Computed values

AuI in F-43m by HSE → calculated minimum direct band gap 0.231 eV
SiGe5N8 in Pm by B3LYP → calculated minimum direct band gap 4.490 eV
KH2PO3Te in Cm by GW (G0W0@PBE) → calculated minimum direct band gap 5.390 eV
w-BN in P63mc by non-SCC DFTB+LJ (tight binding) → calculated minimum direct band gap 9.368 eV; vs observed: BN (hexagonal (layered), P63/mmc): smallest direct gap = 6.42 eV (film, 300 K, photocurrent excitation spectroscopy)
orthorhombic MgGeN2 in Pna21, (100) in-plane biaxial strain of +1% by HSE06@PBE → calculated minimum direct band gap 4.226 eV; vs observed: MgGeN2 (Pna21): band gap = 4.28 eV (film, optical transmittance)
β-Si3N4 in P63/m by PBE0@PBE → calculated minimum direct band gap 6.666 eV; vs observed: Si3N4 (Fd-3m): band gap = 5.05 eV
thortveitite-type In2Ge2O7 in C2/m, strained +5.4% in shear between [100] and [010] by HSE06@PBE → calculated minimum direct band gap 3.732 eV; vs observed: unstrained In2Ge2O7 (C2/m): band gap = 4.43 eV
GeSi3 in R3m by HSE06@PBE → calculated minimum direct band gap 1.778 eV